MnZnTe2 (Pmmm), +2.25% biaxial strain in (010), no Poisson relaxation by SevenNet-l3i5 (machine-learned potential) => E(ε) − E(0) 7.514 meV per atom, mean in-plane normal stress in the tension-positive convention 2.169 GPa
AlGa2In3N6 (P3m1) by PET-OMAD-S (machine-learned potential) => lowest ω_opt(Γ) (< 0 if imaginary) 51.40 cm⁻¹
SbB2P3 (P3m1) by PET-MAD-S 1.6 (machine-learned potential) => average volume per atom 16.0 Å³/atom
GaYS2H2 (Pmm2), at the lattice parameters of YGaSe2H2 by DFT (PBEsol) => DOS within ~0.2 eV of E_F 0.419 states/eV per atom
α-Sn (Fd-3m) by rVV10 => average volume per atom 37.5 Å³/atom [lab value: volume = 34.19 Å³/atom (diffraction)]
Nb2VCN2 (C2) by PET-MAD-S 1.6 (machine-learned potential) => lowest ω_opt(Γ) (< 0 if imaginary) 276.5 cm⁻¹
SnBi2Au3 (C2/m) by DFT (PBEsol) => average volume per atom 23.5 Å³/atom
NbTi9 (P-6m2) by PET-MAD-S 1.6 (machine-learned potential) (remark: without LO-TO splitting) => maximum zone-center phonon frequency (no LO-TO splitting) 222 cm⁻¹
Cd5Se4Te (Imm2) by PBEsol+D3(BJ) (remark: doubtful: it includes the strain energy of another functional's geometry) => ΔE_f -0.43 eV/atom
SrK2C2O6 (R-3m) by hybrid DFT (HSE06) => calculated E_g 5.71 eV
PbLa4Sb2 (I-42d), +2.4% biaxial strain in (001), no Poisson relaxation by SevenNet-0 (machine-learned potential) => E(ε) − E(0) 12.42 meV per atom, mean in-plane normal stress in the tension-positive convention 2.359 GPa
CdPbSSe (R3m), +1% (11-20) biaxial strain by HSE06@PBE => calculated direct gap E_g,dir 1.444 eV
GaScO3 (Cm) by DFT (r2SCAN) => calculated E_g 3.49 eV
GeSi4 (R3m) by DFT (PBEsol) => CBM effective mass 0.26 m_e
Au3Ag2Pt (P4mm) by EAM (force field) => Voigt–Reuss–Hill shear modulus 32.61 GPa, isotropic Young's modulus in the Voigt–Reuss–Hill (VRH) scheme 90.77 GPa, elastic stiffness c11 213.3 GPa, elastic stiffness c12 101.2 GPa, elastic stiffness c13 124.4 GPa, elastic stiffness c33 148.7 GPa
YBiH2O4 (Pm) by DFT (PBEsol) => theoretical density 6.510 g/cm3, mean nearest-neighbor separation 1.637 angstrom, lattice parameter a 4.332 angstrom, length of lattice vector b 3.649 angstrom, lattice parameter c 6.184 angstrom, conventional-cell β 108.3 °
tungsten dinitride (P63/mmc), -2.4% uniaxial deformation along [0001] by DFT (PBE) => average transverse strain 0.677 %
SnSi3 (Fmm2) by rSCAN => average volume per atom 24.7 Å³/atom
Na6Cl5I (Cmmm), +1% (001) biaxial strain by DFT (PBEsol) (remark: doubtful) => hole conductivity effective mass (directional harmonic mean) 1.276 m_e
BiBa4Sb (I4mm) by DFT (PBE) => average volume per atom 45.5 Å³/atom
MoTaS2Se2 (P-6m2) by PBE+D3(BJ) => theoretical density 7.182 g/cm3, mean nearest-neighbor separation 2.496 angstrom, lattice parameter a 3.289 angstrom, lattice parameter c 12.31 angstrom, average of the 6 shortest interatomic distances from the Ta site 2.464 angstrom
InCu2ScO4 (C2/m), +3% uniaxial deformation along [001] by DFT (PBEsol) (remark: doubtful) => hole conductivity effective mass (directional harmonic mean) 3.688 m_e
NbTiC2 (P4/mmm) by DFT (PBEsol) => DOS within ~0.2 eV of E_F 0.317 states/eV per atom, mean magnitude of the group velocity on the Fermi surface 6.275 10⁵ m/s, Voigt–Reuss–Hill shear modulus 220.0 GPa, isotropic Young's modulus in the Voigt–Reuss–Hill (VRH) scheme 529.0 GPa, elastic stiffness c11 575.3 GPa, elastic stiffness c12 196.4 GPa
germanium monosulfide, 2D sheet, in-plane uniaxial ε = +1.6%, ⊥ shortest lattice translation by DFT (PBEsol) => CBM effective mass 0.18 m_e
GaAgSeS (I212121), -3% biaxial strain in (001), no Poisson relaxation by DFT (PBEsol) => calculated direct gap E_g,dir 0.749 eV [lab value: GaAgSeS (alloy, I-42d): band gap = 2.33 eV (nanostructure, UV-vis absorption edge extrapolation)]
α-silicon nitride (P31c), +1% biaxial strain in (0001), no Poisson relaxation by DFT (PBE) => CBM effective mass 0.58 m_e [lab value: Si3N4 (amorphous): electron mass = 0.5 m_e (film, approximate value)]
GeSi5 (P31m), on the lattice of SnSi5 by DFT (PBE) (remark: without LO-TO splitting) => maximum zone-center phonon frequency (no LO-TO splitting) 450 cm⁻¹
Sn2GeSiO8 (Pmmm), -0.8% uniaxial deformation along [100] by HSE06@PBE => calculated direct gap E_g,dir 2.786 eV
TiHf5N6 (C2/m) by MACE-MPA-0 (machine-learned potential) => average volume per atom 11.4 Å³/atom
NbWO4 (Cmmm), -1.6% uniaxial strain along [100] by DFT (r2SCAN) => average volume per atom 11.3 Å³/atom
MgZnSSe (P3m1), +3% biaxial strain in the (0001) plane, other dimensions held by DFT (PBE) => calculated E_g 1.51 eV
half-Heusler zirconium nickel tin, +1% (001) biaxial strain by PET-MAD-S 1.6 (machine-learned potential) => average volume per atom 19.3 Å³/atom [lab value: unstrained ZrNiSn (F-43m): volume = 18.91 Å³/atom (diffraction)]